Simulation summary

r²SCAN run on intermetallic PtInGa (No. 189) finished: reflection dip wavelength λ_dip = 440 nm, reflectivity at the dip = 52 %
r²SCAN run on Sr₂MgCu₃Ge₄ (strontium magnesium copper germanide) (No. 115) finished: absolute value of the nuclear quadrupole coupling constant of magnesium = 2.28 MHz, highest nuclear quadrupole resonance frequency of magnesium = 0.683 MHz
r²SCAN+rVV10 run on C₂P₄O₄S₄F₄ (No. 13) finished: cell volume per atom = 18 A^3/atom; vs measured: volume 18.42 Å³/atom (178 K, diffraction)
r²SCAN run on Ca₂AcNbN₄ (calcium actinium niobium nitride) (No. 31) finished: shortest Nb–N bond length = 1.92 Å, shortest Ca–N bond length = 2.30 Å, shortest Ac–N bond length = 2.43 Å